crystal; symmetry; case; method; theoretical E_gap [eV]; experiment
hexagonal NbZr3Se8; No. 187; -; rev-vdW-DF2; 0.0; -
Mg4Pd2GaAl; P-6; -; HSE; 0.0; -
C6H18B3Cl6N3Ge3; R3c; -; HSE06+D3(BJ); 6.1; -
monoclinic CaOF; No. 12; -; PBEsol+D3(BJ)-ATM; 3.7; -
tetragonal Fe2YGeP; No. 107; -; r²SCAN; 0.0; -
triclinic C3H7PO2; No. 2; under 4 GPa; rVV10; 3.6; -
monoclinic IrZrSi; No. 11; -; GGA-PBEsol; 0.0; IrZrSi (C37 (Co2Si type), Pnma): band gap 0 eV (a metal, no gap)
orthorhombic Co2InAsP; No. 42; constrained to the MgCo2AsP lattice; GGA-PBEsol; 0.0; -
triclinic Al2Ga3InAs2Sb4; No. 1; P1 configuration, 50% heteroatomic pairs; PBE0; 1.6; -
monoclinic CdBaGeS4; No. 11; -; r²SCAN; 2.3; CdBaGeS4 (orthorhombic, Fdd2): band gap 2.58 eV
wurtzite MgTe; No. 186; +3.6% [1-100]/[11-20] shear strain; HSE; 3.2; unstrained MgTe (β, wurtzite, P63mc): band gap 3.49 eV (direct)
tetragonal PbSr2O4; No. 139; -; DD-RSH-CAM; 3.5; PbSr2O4 (Pbam): optical gap 1.75 eV (roughly, at room temperature, by diffuse reflectance, on a powder)